Calculated properties

| Crystal | Space group | expt. | Theory | Result |
|---|---|---|---|---|
| Cs3TlBr4 | P2/c | - | r2SCAN+rVV10 shifted to the HSE06 gap | static refractive index n(0) 1.74; ε_inf 3.03; refractive index n (λ = 589 nm) 1.78; static electronic birefringence 0.006; birefringence (λ = 589 nm) 0.007; Abbe number 26 |
| BaMg30NiO32 | #123 | - | r2SCAN+U shifted to the HSE06 gap | static refractive index n(0) 1.71; ε_inf 2.94; refractive index n (λ = 589 nm) 1.73; static electronic birefringence 0.006; birefringence (λ = 589 nm) 0.007; Abbe number 63 |
| Gd2GeWO8 | #82 | - | r2SCAN shifted to the HSE06 gap | static refractive index n(0) 2.05; ε_inf 4.19; refractive index n (λ = 589 nm) 2.09; static electronic birefringence 0.068; birefringence (λ = 589 nm) 0.076; Abbe number 36 |
| Be2(AsO4)(OH)·2H2O | P21/c | - | r2SCAN+rVV10 shifted to the HSE06 gap | static refractive index n(0) 1.54; ε_inf 2.37; refractive index n (λ = 589 nm) 1.55; static electronic birefringence 0.029; birefringence (λ = 589 nm) 0.030; Abbe number 73 |
| Cs2CaU2O7 | #139 | - | r2SCAN+U shifted to the HSE06 gap | static refractive index n(0) 1.93; ε_inf 3.73; refractive index n (λ = 589 nm) 1.97; static electronic birefringence 0.077; birefringence (λ = 589 nm) 0.080; Abbe number 33 |
| C13H16N2O9 | #4 | - | r2SCAN+rVV10 shifted to the HSE06 gap | static refractive index n(0) 1.66; ε_inf 2.75; refractive index n (λ = 589 nm) 1.68; static electronic birefringence 0.208; birefringence (λ = 589 nm) 0.232; Abbe number 36 |
| RbPbI3 | Pnma | RbPbI3 (Pnma): electronic permittivity = 4.82 (film, refractive index from interference) | r2SCAN shifted to the HSE06 gap + spin-orbit coupling | static refractive index n(0) 2.28; ε_inf 5.19; refractive index n (λ = 589 nm) 2.52; static electronic birefringence 0.085; birefringence (λ = 589 nm) 0.129; optical absorption edge at 1 μm⁻¹ (direct transitions only) 2.50 eV |
| Li2AgUBr8 | #2 | - | r2SCAN+U shifted to the HSE06 gap | static refractive index n(0) 1.94; ε_inf 3.77; refractive index n (λ = 589 nm) 1.66; static electronic birefringence 0.143; birefringence (λ = 589 nm) 0.770; optical absorption edge at 1 μm⁻¹ (direct transitions only) 1.89 eV |
| ScGa2Cl5 | C2/c | - | r2SCAN+rVV10 shifted to the HSE06 gap | static refractive index n(0) 2.10; ε_inf 4.39; refractive index n (λ = 589 nm) 2.19; static electronic birefringence 0.079; birefringence (λ = 589 nm) 0.107; Abbe number 14 |
| Bi3MnS6 | #11 | - | r2SCAN shifted to the HSE06 gap | static refractive index n(0) 3.32; ε_inf 11.0; refractive index n (λ = 589 nm) 3.75; static electronic birefringence 0.351; birefringence (λ = 589 nm) 0.591; optical absorption edge at 1 μm⁻¹ (direct transitions only) 1.27 eV |
| NdMnO4 | I41/amd | - | r2SCAN+U shifted to the HSE06 gap | static refractive index n(0) 2.06; ε_inf 4.26; refractive index n (λ = 589 nm) 2.14; static electronic birefringence 0.178; birefringence (λ = 589 nm) 0.202; Abbe number 18 |
| Na2CeScCl8 | #10 | - | r2SCAN+U shifted to the HSE06 gap | static refractive index n(0) 1.65; ε_inf 2.74; refractive index n (λ = 589 nm) 1.68; static electronic birefringence 0.071; birefringence (λ = 589 nm) 0.078; Abbe number 46 |